When PtIn$_2$ (Fm-3m, No. 225) is calculated with SevenNet-l3i5 (machine-learned potential), the longitudinal speed of sound in a polycrystal is 3.325 km/s, the transverse speed of sound in a polycrystal is 1.326 km/s and the elastic Debye temperature is 157.9 K.

We ran PET-OMat-S (machine-learned potential) on Heusler TaNi$_2$Al and found that its longitudinal speed of sound in a polycrystal is 5.124 km/s, its transverse speed of sound in a polycrystal is 2.295 km/s and its elastic Debye temperature is 325.1 K. In the lab, it shows a Debye temperature of 299 K (Heusler).

We ran MACE-MPA-0 (machine-learned potential) on fluorite-type PtAl2 (Fm-3m) and found that its longitudinal speed of sound in a polycrystal is 4.586 km/s, its transverse speed of sound in a polycrystal is 2.160 km/s and its elastic Debye temperature is 279.3 K.

We ran SevenNet-0 (machine-learned potential) on HfFeZn4 (F-43m) and found that its longitudinal speed of sound in a polycrystal is 4.140 km/s, its transverse speed of sound in a polycrystal is 1.748 km/s and its elastic Debye temperature is 237.0 K.

When cubic Laves phase LaOs$_2$ is calculated with PET-MAD-S 1.6 (machine-learned potential), the longitudinal speed of sound in a polycrystal is 3.475 km/s, the transverse speed of sound in a polycrystal is 1.332 km/s and the elastic Debye temperature is 168.2 K.

When MgZrCo$_4$ (F-43m, No. 216) is calculated with PBEsol, the longitudinal speed of sound in a polycrystal is 5.920 km/s, the transverse speed of sound in a polycrystal is 3.085 km/s and the elastic Debye temperature is 439.3 K.

When zinc-blende mercuric selenide is calculated with PBEsol, the longitudinal speed of sound in a polycrystal is 2.974 km/s, the transverse speed of sound in a polycrystal is 1.345 km/s and the elastic Debye temperature is 146.9 K. As measured, HgSe (F-43m) has a Debye temperature of 151 K (zincblende, from elastic constants, low-temperature limit).

When zinc-blende cadmium(II) selenide (F-43m, No. 216) is calculated with r2SCAN, the longitudinal speed of sound in a polycrystal is 3.629 km/s, the transverse speed of sound in a polycrystal is 1.666 km/s and the elastic Debye temperature is 182.4 K. Experiment gives CdSe (P63mc) a longitudinal speed of sound of 3.68 km/s (polycrystal, 295 K, ultrasonic pulse-echo), a transverse speed of sound of 1.54 km/s (300 K) and a Debye temperature of 180 K.

We ran PBEsol on galena (PbS) (Fm-3m) and found that its longitudinal speed of sound in a polycrystal is 3.678 km/s, its transverse speed of sound in a polycrystal is 2.072 km/s and its elastic Debye temperature is 232.7 K. In the lab, it shows a longitudinal speed of sound of 3450 m/s (300 K, ultrasonic pulse-echo), a transverse speed of sound of 1900 m/s, or 1.9 km/s (300 K, ultrasonic pulse-echo) and a Debye temperature of 227 K (200 K, calorimetric).

When CaCoAuGe2 (I-4m2) is calculated with PBEsol, the longitudinal speed of sound in a polycrystal is 4.268 km/s, the transverse speed of sound in a polycrystal is 2.241 km/s and the elastic Debye temperature is 285.6 K.

When C15 ScAl$_2$ (Fd-3m, No. 227) is calculated with SevenNet-0 (machine-learned potential), the longitudinal speed of sound in a polycrystal is 6.655 km/s, the transverse speed of sound in a polycrystal is 3.272 km/s and the elastic Debye temperature is 415.9 K.

When NbCoSi (F-43m, No. 216) is calculated with LDA, the longitudinal speed of sound in a polycrystal is 7.332 km/s, the transverse speed of sound in a polycrystal is 4.113 km/s and the elastic Debye temperature is 563.9 K.

We ran SevenNet-0 (machine-learned potential) on MgCu2-type lanthanum dialuminide and found that its longitudinal speed of sound in a polycrystal is 4.241 km/s, its transverse speed of sound in a polycrystal is 1.765 km/s and its elastic Debye temperature is 210.6 K. In the lab, it shows a Debye temperature of 352 K (calorimetric, low-temperature heat capacity).